Formula & Symmetry & Case & measured & Functional & Remark & Result \\
\hline
BiSbTe3 & C2/m & sheet, 1 layer & - & PBE+D3(BJ) & - & E_vac − E_VBM 5.10 eV \\
ordered Sn0.25Si0.75 & P3m1, trigonal & (11-20) surface, H-passivated thin film, t = 6.1 Å & - & DFT (LDA) & - & conduction band minimum below the vacuum level 3.26 eV \\
fluorite-type cobalt disilicide & - & (111) surface, t_film = 12.4 Å & - & DFT (LDA) & - & DOS within ~0.2 eV of EF 0.534 states/eV per atom \\
hexagonal-diamond germanium & - & (11-20) surface, H-passivated thin film, t = 8.0 Å & - & SCAN & - & calculated direct band gap 1.873 eV \\
TaMoN & P4/nmm, tetragonal & - & a = 3.081, c = 7.8 Å (Z phase, filled θ-CuTi type) & DFT-PBE & - & a-axis lattice constant 3.094 angstrom; cell length c 7.842 angstrom \\
chalcopyrite MgSiP2 & I-42d & neutral Si-on-P antisite, 32-atom cell & - & revPBE & - & total spin magnetic moment of the cell 1 μ_B; largest single-site spin moment (m_max) 0.191 μ_B \\
PdSe2 & Pa-3 & (111) surface, 7.3 Å film & - & DFT-PBE & - & average nearest-neighbor distance ⟨dNN⟩ 2.516 angstrom; extent of the slab's atomic coordinates along the surface normal 5.689 angstrom; minimum interatomic distance 2.492 angstrom \\
TiCrCl6 & C2, monoclinic & nanosheet, 2L & - & rev-vdW-DF2 & - & average nearest-neighbor distance ⟨dNN⟩ 2.369 angstrom; thickness d from the bottommost to the topmost atom 8.532 angstrom; mean interlayer d-spacing 5.809 angstrom \\
Cs2SnBr3Cl3 & Fmm2, orthorhombic & - & - & PET-OMat-S (machine-learned potential) & - & G_VRH 4.07 GPa; VRH-averaged elastic modulus E 10.48 GPa; largest normal-mode wavenumber at the simulation cell's Brillouin-zone center 269.3 cm-1; energy of mixing ΔE_mix (reference states: Cs2SnCl6 and Cs2SnBr6, both in space group Fm-3m) 3.067 meV/atom; Poisson's ratio (Voigt–Reuss–Hill average) 0.289; longitudinal sound speed in the polycrystalline material 1.948 km/s \\
ZrSnGe2O8 & C222, orthorhombic & - & - & rigid-ion Morse (force field) & - & polycrystalline shear wave velocity 3.822 km/s; Debye temperature derived from elastic moduli 557.1 K \\
TiGePTe2 & R3m, rhombohedral & - & - & PBE+D3(BJ) & - & minimum optical phonon frequency ω_min at the Γ point (imaginary modes negative) 53.42 cm-1 \\
YAl2Ge2 & P-3m1 & Bi substituting for Ge, 1 in 12 & - & DFT-PBE & - & substitution energy E_sub 1.23 eV \\
GeSi5N8 & Pm & In substituting for Si (site 5 of 5), 1 in 15 & - & rev-vdW-DF2 & doubtful: the moment doesn't fit the electron count, so bands are partly filled on this k-mesh & total spin magnetic moment of the cell 0.560 μ_B; largest single-site spin moment (m_max) 0.155 μ_B \\
PdNi3Ge2Si2 & Pm, monoclinic & - & - & PET-OMat-S (machine-learned potential) & - & formation energy from the elements -0.39 eV atom⁻¹ \\
niobium tetratelluride & P4/mcc, tetragonal & - & a = 6.503, c = 6.833 Å (X-ray diffraction) & DFT-PBEsol & - & ρ_calc 7.073 g/cc; average nearest-neighbor distance ⟨dNN⟩ 2.862 angstrom; a-axis lattice constant 6.465 angstrom; cell length c 6.779 angstrom; Nb–neighbour distance averaged over the 8 closest atoms 2.862 angstrom \\
ordered WSe0.25Te1.75 & Cm, monoclinic & - & - & rVV10 & - & a-axis lattice constant 29.01 angstrom; length of lattice vector b 3.565 angstrom; cell length c 6.173 angstrom; conventional unit-cell parameter β 102.3 ° \\
Cd4Se3Te & Pmm2 & - & - & Stillinger-Weber (force field) & - & cell volume per atom 29.2 Å^3/atom \\
H4CoO2Cl2 & C2/m, monoclinic & Fe substitutional on Co, 1 in every 4 substituted & - & DFT (r2SCAN) & - & a-axis lattice constant 7.343 angstrom; length of lattice vector b 8.437 angstrom; cell length c 3.534 angstrom; mean dopant–neighbour distance over the 2 closest atoms 2.058 angstrom; change in cell volume per atom 0.363 % \\
TaTiSe4 & P-6m2 & neutral Se vacancy (next to 3 Ta), 24-atom cell & - & PBE+D3(BJ) & - & DOS within ~0.4 eV of EF 0.455 states/eV per atom \\
hcp Co & P63/mmc & - & saturation moment per atom = 1.715 μB (hcp, 0 K) & LDA (VWN) & - & net magnetic moment μ 1.55 μB/atom \\
vacancy-ordered double perovskite Rb2TiCl6 & Fm-3m & (111) surface, 5.7 Å film & - & DFT-PBEsol & - & γ_surf 0.07 J/m^2 \\
Sn2GeSeTe2 & P3m1, trigonal & (11-20) surface, t_film = 4.3 Å & - & WC & - & E_vac − E_VBM 4.68 eV \\
Nb2WMo & Cmmm & - & - & WC & - & DOS within ~0.2 eV of EF 0.609 states/eV per atom; average Fermi velocity 6.998 10⁵ m/s \\
In3Ga3Se4Te2 & Cm, monoclinic & - & - & PBE+D3(BJ) & - & cell volume per atom 28.6 Å^3/atom \\
ordered Ga0.5Al0.5Sb0.75As0.25 & Pm, monoclinic & - & - & PET-OMAD-S (machine-learned potential) & - & G_VRH 29.37 GPa; VRH-averaged elastic modulus E 74.21 GPa; largest normal-mode wavenumber at the simulation cell's Brillouin-zone center 330.1 cm-1; energy of mixing ΔE_mix (reference states: GaAlSb2 and GaAlAs2, both in space group R3m) 9.291 meV/atom; Poisson's ratio (Voigt–Reuss–Hill average) 0.264; hardness (Vickers, empirical estimate) 4.434 GPa \\
ordered Sn0.2Si0.3Ge0.5 & C2, monoclinic & - & - & WC & doubtful & effective mass of electrons 0.12 m₀ \\
ordered AlAs0.8Sb0.2 & I-4m2, tetragonal & neutral Sb self-interstitial, pure-element reservoirs, 30-atom supercell & - & DFT-PBEsol & - & formation energy E_f 3.58 eV \\
K2WBrCl5 & I4mm, tetragonal & - & - & DFT-PBE & - & formation energy from the elements -1.31 eV atom⁻¹ \\
SnSi2Ge3 & C2, monoclinic & - & - & HSEsol & - & calculated energy gap 0.58 eV \\
wurtzite zinc(II) oxide & P6_3mc, hexagonal & (10-10) surface, t_film = 5.7 Å & ionisation energy = 8 eV ((10-10) face) & PBE0@PBE & - & E_vac − E_VBM 7.81 eV \\
PtSeTe & P-3m1, trigonal & - & - & DFT-PBE & doubtful: it includes the strain energy of another functional's geometry & formation energy from the elements -0.32 eV atom⁻¹ \\
ordered Mg0.5Zn0.5O & R3m, rhombohedral & neutral vacant Zn site, 28-atom supercell & - & LAK & - & total spin magnetic moment of the cell 2 μ_B; largest single-site spin moment (m_max) 0.300 μ_B \\